Calculated properties

orthorhombic copper sulfate (CuSO4) (space group Pnma) by r2SCAN (remark: not the ground state) -> unit cell dimension a 8.401 Å, cell parameter along the b axis 6.647 Å, c-axis lattice parameter 4.863 Å; vs expt.: a = 8.396, b = 6.676, c = 4.827 Å (single crystal, 100 K, single-crystal X-ray diffraction, on the paper's own axes)
InGa3Sb4 (space group Pm), neutral Sb vacancy (site 2 of 4), 32-atom cell, from the pure elements by HSE06 (remark: doubtful: it includes the strain energy of another functional's geometry) -> ΔEf 3.2 eV
hexagonal AgPbSm (space group P6_3mc) by HISS -> calculated E_gap 0.0 eV
monoclinic CsIn2K3O8Sc2 (space group C2/m) by r2SCAN -> electron effective mass 0.37 m0
orthorhombic CsCuS4 (space group P2_12_12_1), Sb substitutional on S (next to 1 Cu and 1 S), 1 in 32 by HSE06 (remark: doubtful) -> calculated maximum gap around the Fermi energy 1.422 eV
monoclinic GeO8Si2Zn2 (space group C2/m) by r2SCAN -> electron effective mass 0.37 m0
tetragonal CaSi2Zn2 (space group I4/mmm) by vdW-DF3-opt2 -> DOS near EF (about ±0.2 eV) 0.200 states/eV per atom
orthorhombic AlCa2Ni4Si3 (space group C222) by r2SCAN -> DOS near EF (about ±0.4 eV) 0.602 states/eV per atom
tetragonal Sb4V5 (space group I4/m), (110) facet, 13.8 Å film by optPBE-vdW -> electron work function 4.5 eV
tetragonal Ge2Ni2Zr (space group P4/nmm), Ga substitutional on Ge (5-fold site), 1 in 16 by LDA (remark: doubtful: it includes the strain energy of another functional's geometry) -> energy of substitution 0.5 eV
La3RuSn, (010) film, about 7 Å thick (on the ordered crystal's own axes) by PBEsol+SOC -> electron work function 2.3 eV
Sc3As2S, (010) film, about 8 Å thick, with Ga for the outermost Sc by BEEF-vdW (remark: doubtful) -> electron work function 5.1 eV
Cd2HgZn3Se6 (space group Cm), neutral Se vacancy (next to 2 Cd and 2 Zn), 36-atom cell, from the pure elements by LDA (remark: doubtful: it includes the strain energy of another functional's geometry) -> ΔEf 2.9 eV
tetragonal MoRh4Zr5 (space group P4/mmm), (110) facet, 9.3 Å film by r2SCAN (remark: doubtful) -> DOS near EF (about ±0.2 eV) 0.719 states/eV per atom
Hf2TiTaN (space group P4/mmm) by SCAN+rVV10 -> DOS near EF (about ±0.4 eV) 0.676 states/eV per atom
Ti5Zn2Al (space group I4/mmm), V substituting for Ti (next to 4 Al and 8 Ti), 1 in 20 by PBEsol (remark: doubtful: it relaxed to a cell whose proportions differ from the given one's by over 8%) -> DOS near EF (about ±0.4 eV) 1.015 states/eV per atom